Calculations on BaSrNH in P63mc with DFT (LDA) yield a computed band gap of 1.7 eV.
Calculations on V2Pt3 in Immm with PBEsol+DMFT yield a computed band gap of 0.0 eV.
Calculations on MnS6F2 in C2/m (spins ferromagnetic) with evGW@r2SCAN yield a computed band gap of 3.6 eV.
With MS1, we obtain for ScAgCuAl in F-43m a computed band gap of 0.0 eV.
With DFT-HSE06, we obtain for Rb2PdF3I in Amm2 a computed band gap of 2.1 eV.
With PBE0, we obtain for Rb2SrCaAsP in Pm (+3% uniaxial strain along [100]) a computed band gap of 2.5 eV.
Calculations on C14H24CoN2O15As4 in C2/c with PBEsol+SOC yield a computed band gap of 0.4 eV.
Calculations on CsCl-type RuAl (+0.8% biaxial strain in the (110) plane) with DFT-PBEsol yield a computed band gap of 0.0 eV. In experiments on unstrained RuAl (Pm-3m), the band gap is 0 eV (metallic, no gap).
With HSE06@PBE, we obtain for HfGeSi2O8 in P3 a computed band gap of 6.4 eV.
With DFT-r2SCAN, we obtain for Cs2Ba2AsSb in P4mm a computed band gap of 1.3 eV.
With WC, we obtain for CuAgB2Se4 in I-4 (+1.5% biaxial strain in the (001) plane, other dimensions held) a computed band gap of 1.4 eV.
With DFT-HSE06, we obtain for Ba2ZnAsBi in Cmc21 a computed band gap of 0.0 eV.
Calculations on Sn4Ge2Se3Te3 in P2/m (at 4 GPa) with DFT-HSE06 yield a computed band gap of 0.0 eV.
Calculations on Ni3Pt4Cu in P4/mmm (+1% uniaxial strain along [001]) with DFT-HSE06 yield a computed band gap of 0.0 eV.
With DFT-PBEsol, we obtain for YAgSSe in P21 a computed band gap of 1.0 eV.
Calculations on Pt5PbGe in P4/mmm with HISS yield a computed band gap of 0.0 eV.
With HSE06+D3(BJ), we obtain for C2H6N10S2 in P-1 a computed band gap of 3.4 eV.
Calculations on Sc5GaTe4 in I4/m (at 2 GPa) with DFT-r2SCAN yield a computed band gap of 0.0 eV.
Calculations on Sc6In2CN in P4/mmm (+2.25% shear strain between [110] and [001]) with optPBE-vdW yield a computed band gap of 0.0 eV.
Calculations on PF3 in Ama2 (+1.5% biaxial strain in the (100) plane) with HSE06+D3 yield a computed band gap of 7.3 eV.
With DFT-HSE06, we obtain for CaAgAsS4 in I-4 (I-4 order with 100% unlike pairs) (remark: doubtful: the cells may differ in a second way, such as a distortion that only some of them made, so their differences needn't come from the stated change) a computed band gap of 3.0 eV.
Calculations on CuInTe2 in I-42d with B1WC yield a computed band gap of 0.9 eV. As measured, CuInTe2 (I-42d) has a band gap of 0.93 eV (polycrystal, 295 K, diffuse reflectance).
With SCAN, we obtain for cubic LaTiO3 in Pm-3m a computed band gap of 0.0 eV. In the lab, LaTiO3 (Pnma) shows a band gap of 0.2 eV (300 K, optical conductivity).
Calculations on AgAuS2 in C2/m (+2.25% biaxial strain in the (010) plane, other dimensions held) with HSE06+D3(BJ) (remark: doubtful) yield a computed band gap of 0.5 eV.